First-principles data

| compound | symmetry | functional | average volume per atom [Å3/atom] | experiment |
|---|---|---|---|---|
| monoclinic NaY(PO4)F | C2/m | r²SCAN | 12.0 | - |
| orthorhombic potassium chromium sulfide K3CrS4 | Fmm2 | r2SCAN+rVV10 | 26.8 | - |
| AlB2-type uranium diboride | - | r²SCAN | 11.1 | volume 11.28 Å³/atom (diffraction) |
| rhombohedral KOsO3F3 | R3 | r2SCAN+rVV10 | 14.1 | - |